Simulation summary

crystal; symmetry; case; theory; remark; result; measured
Zn₂Cd₃O₅; R3̄m, rhombohedral; +1% uniaxial strain along [0001]; PET-MAD-S 1.6 (machine-learned potential); -; "elastic strain energy 0.669 meV per atom; tension-positive uniaxial stress 1.846 GPa"; -
NbMoN2; P-3m1; -; SevenNet-l3i5 (machine-learned potential); -; "G_VRH 94.54 GPa; Hill Young's modulus E_H 251.5 GPa; elastic modulus C11 377.0 GPa; elastic modulus C12 224.4 GPa; elastic modulus C13 122.6 GPa; elastic modulus C33 525.3 GPa"; -
rocksalt lanthanum arsenide; -; -1% biaxial strain in the (110) plane; PET-MAD-S 1.6 (machine-learned potential); -; cell volume per atom 28.7 Å3/atom; unstrained LaAs (Fm-3m): volume = 29.09 Å³/atom (diffraction)
Ca₂Cl₃Br; P6̄m2, hexagonal; -; PBEsol+D3(BJ); -; ΔH_f -2.36 eV atom⁻¹; -
La₅N₄Sb; C2/m, monoclinic; -; DFT-PBEsol; -; cell volume per atom 21.9 Å3/atom; -
In2GaAlO6; P-6m2; -; DFT-PBEsol; -; ΔH_f -2.09 eV atom⁻¹; -
AlInCu₂O₄; P3̄m1, trigonal; -; hybrid DFT (HSE06); -; calculated band gap 2.06 eV; -
SnGe₃S₄; C2/m, monoclinic; -; DFT (r2SCAN); -; ⟨d_NN⟩ (S site, 6-fold coordination) 2.767 Å; -
ScCuSiO₄; I2₁2₁2₁, orthorhombic; at 3 GPa; rSCAN; -; calculated direct band gap 1.800 eV; -
L12 NiAu₃; -; at 2 GPa; EAM (force field); -; lowest q = 0 optical phonon frequency ν_opt (minus sign if imaginary) 85.29 cm⁻¹; -
iron(II) selenide; -; freestanding sheet, +1% biaxial strain in its plane; DFT-PBEsol; doubtful; E_vac − E_F 4.45 eV; -
In₃AlNSb₃; R3m, rhombohedral; -; DFT-PBEsol; -; ΔH_f 0.05 eV atom⁻¹; -
ZnRu₂Ni; P4/mmm, tetragonal; -; DFT-PBEsol; -; "ρ_calc 10.72 g cm⁻³; average distance from each atom to its closest neighbor 2.578 Å; lattice parameter along the a axis 3.646 Å; cell parameter along the c axis 3.799 Å; ⟨d_NN⟩ (Ru site, 12-fold coordination) 2.615 Å"; -
Mo₃TaC₄; Pm3̄m, cubic; -; SevenNet-0 (machine-learned potential); -; cell volume per atom 10.7 Å3/atom; -
Zn₂La; Imma, orthorhombic; -; DFT (r2SCAN); -; "lattice parameter along the a axis 4.674 Å; lattice constant b 7.623 Å; cell parameter along the c axis 7.432 Å; ρ_calc 6.764 g cm⁻³; average distance from each atom to its closest neighbor 2.795 Å; shortest La–neighbor distance in the first coordination shell 3.141 Å"; a = 4.689, b = 7.638, c = 7.593 Å (diffraction, on the paper's own axes)
Al₂GaAsSb₂; Pm, monoclinic; -; DFT-PBE; -; bulk modulus B_0 52 GPa; -
AlFe₃H; Pm3̄m, cubic; -2.4% uniaxial strain along [110]; MACE-MPA-0 (machine-learned potential); -; cell volume per atom 9.7 Å3/atom; -
ZrAl₂BaO₆; P4/mmm, tetragonal; -; MACE-MPA-0+D3(BJ) (machine-learned potential); -; lowest q = 0 optical phonon frequency ν_opt (minus sign if imaginary) -213.5 cm⁻¹; -
TiTa₃Si₈; C222, orthorhombic; +1.2% uniaxial strain along [010]; LAK; -; "density of states within about 0.4 eV of the Fermi energy 0.276 states/eV per atom; elastic strain energy 1.844 meV per atom; tension-positive uniaxial stress 3.397 GPa"; -
hcp aluminum; P6₃/mmc, hexagonal; started as hcp; PET-MAD-S 1.6 (machine-learned potential); -; "elastic modulus C44 17.24 GPa; total energy with respect to the P63/mmc structure 24.28 meV per atom; Poisson's ratio (Hill) 0.343; longitudinal acoustic velocity (polycrystalline average) 6.714 km s⁻¹; transverse acoustic velocity v_T in polycrystalline form 3.280 km s⁻¹; Debye temperature (elastic) 435.3 K"; "Al (Fm-3m): Poisson's ratio = 0.345 (293 K, isotropic aggregate), longitudinal speed of sound = 6.35 km/s (commercial-purity 2S-O), transverse speed of sound = 3.08 km/s (polycrystal, 293 K); Al (fcc, Fm-3m): Debye temperature = 390 K (calorimetric, approximate)"
BaTiO2S; Pmm2; -; DFT-PBEsol; doubtful; longest Ba–neighbour distance in the first coordination sphere 3.186 Å; -
MoWSe₄; -; freestanding sheet; hybrid DFT (HSE06); -; calculated direct band gap 2.058 eV; -
SrNaIn2; Fm-3m; -2.4% uniaxial strain along [110]; DFT-PBE; without LO-TO splitting; highest-frequency Γ mode without LO–TO splitting 149 cm⁻¹; -
SnMo₃Te₈; -; freestanding sheet; DFT (r2SCAN); doubtful; E_vac − E_F 4.70 eV; -
δ-tungsten carbide; -; -; DFT-PBE; -; bulk modulus B_0 393 GPa; bulk modulus = 411.8 GPa (powder, synchrotron XRD in a diamond anvil cell to 50 GPa)
WSnO₅; Pmc2₁, orthorhombic; -2% uniaxial strain along [001]; DFT-PBEsol; doubtful: two programs disagree under PBEsol; m_h* (harmonic average over directions) 4.085 m_e; -
ZrSSe; P3m1; +2.4% uniaxial strain along [11-20]; GFN1-xTB (tight binding); "doubtful: it relaxed to a cell whose proportions differ from the given one's by over 8%; without LO-TO splitting"; highest-frequency Γ mode without LO–TO splitting 243 cm⁻¹; -
SnGeSi₂O₈; Imm2, orthorhombic; -1.2% biaxial strain in the (100) plane; rigid-ion Morse (force field); -; "elastic strain energy 4.596 meV per atom; average in-plane stress (tensile positive) -6.579 GPa"; -
In₄Se₃S; P3m1, trigonal; -2% biaxial strain in the (0001) plane; PBE+D3(BJ); -; "elastic strain energy 6.645 meV per atom; average in-plane stress (tensile positive) -1.736 GPa"; -
AlCu₂Ag; Imm2, orthorhombic; -1.6% uniaxial strain along [001]; PET-MAD-S 1.6 (machine-learned potential); -; cell volume per atom 13.6 Å3/atom; -
10H-zinc sulphide; -; at 3 GPa; r2SCAN+D3(BJ)-ATM; -; cell volume per atom 18.7 Å3/atom; ZnS (10-layer polytype, P63mc) at ambient pressure: volume = 19.76 Å³/atom (diffraction)
zincblende gallium(III) arsenide; -; -1% biaxial strain in the (110) plane; CHGNet 0.3.0 (machine-learned potential); -; "elastic strain energy 0.472 meV per atom; average in-plane stress (tensile positive) -0.310 GPa"; -